Relaxed structures from a DFT study of cubic SrTiO3 (Pm-3m) with H on 4.17% of the O sites (2.1×10²¹ cm⁻³); periodic array of neutral dopants, at the undoped r2SCAN lattice

They can include metastable forms, forms that only their symmetry keeps from distorting, and reference structures, such as a clean host or a free molecule. Many lattices were held, and may come from another functional.

A doped cell (Sr8Ti8HO23), relaxed in r2SCAN on the undoped crystal's lattice:
{"group": "P4/mmm", "cell": {"a": 7.813, "c": 7.813}, "sites": [["H", "1a", 0, 0, 0], ["O", "1b", 0, 0, 0.5], ["O", "1c", 0.5, 0.5, 0], ["O", "1d", 0.5, 0.5, 0.5], ["O", "2e", 0, 0.5, 0.5], ["O", "2f", 0, 0.5, 0], ["O", "8s", 0, 0.2468, 0.242], ["O", "8t", 0.2498, 0.5, 0.2508], ["Sr", "4j", 0.2542, 0.2542, 0], ["Sr", "4k", 0.2538, 0.2538, 0.5], ["Ti", "2g", 0, 0, 0.2579], ["Ti", "2h", 0.5, 0.5, 0.2504], ["Ti", "4i", 0, 0.5, 0.2481]]}
